Li7P3S11 (P-1): calculated and measured properties

Volume
- calculated, r²SCANh: 20.22 Å³/atom
- calculated, r2SCAN meta-GGA: 20.29 Å³/atom
- expt.: 19.75 Å³/atom (diffraction)